Ni₃Ga₄ intermetallic (C2/m), (001) surface plane, 9.3 Å thick layer / DFT (PBE) / surface energy 1.07 J/m²
Cd2SeTe (R3m) / DFT (PBE) / volume 32.9 Å³ per atom
Bi₅SbTe₉, freestanding sheet / r2SCAN meta-GGA / ionization potential 5.45 eV
ε-HfH2 (I4/mmm), (100) surface, 3.5 Å film / LDA (VWN) / density of states within about 0.2 eV of the Fermi level 0.520 states/eV per atom
cubic Laves phase HfMo₂, neutral Mo_Hf, 24 atoms/cell / LAK / density of states within about 0.4 eV of the Fermi level 0.553 states/eV per atom
Sn₂S₃Se (Cm), freestanding sheet, 1L nanosheet / PBE+D3(BJ) (remark: doubtful) / ionization potential 6.22 eV
1T-HfS2 (P-3m1) / HSE06@PBE / theoretical widest gap near the Fermi level 1.754 eV / theoretical gap between filled and empty levels 1.754 eV [measured: band gap = 1.96 eV]
Zr₂Sn₃S₅Se₅ (P3m1) / PET-OMat-S+D3(BJ) (machine-learned potential) / formation energy -0.88 eV per atom
fluorite CdF2 (Fm-3m) / HSE06@PBE / theoretical smallest direct gap 5.486 eV [measured: smallest direct gap = 8.4 eV]
NiAl₃ intermetallic (C2/m), (010) surface plane, 5.6 Å thick layer / PET-OMat-S (machine-learned potential) / surface energy 1.14 J/m²
NbMo₂WSe₈ (niobium molybdenum tungsten selenide) (Pmm2) / r2SCAN+D3(BJ) / density 7.326 g/cm³ / mean distance to the nearest neighbour 2.537 Å / lattice constant a 3.344 Å / lattice constant b 12.88 Å / lattice constant c 5.793 Å / mean distance from Mo to its 6 nearest neighbours 2.537 Å
Ti₃CN₂ (Immm) / PET-OMAD-S (machine-learned potential) / bulk modulus 274 GPa
HfSnO₄ (hafnium tin oxide) (P2₁/c), (001) surface plane, 10.8 Å thick layer / DFT (PBE) / electron affinity 4.46 eV
sphalerite-type CdTe(110), 20.6 Å thick layer / DFT (PBEsol) / surface energy 0.27 J/m²
Ni₂GeSi (P2₁/m) / SevenNet-0 (machine-learned potential) / volume 12.9 Å³ per atom
Cu₃TaTe₂Se₂ (Cmm2) / DFT (PBEsol) / formation energy -0.35 eV per atom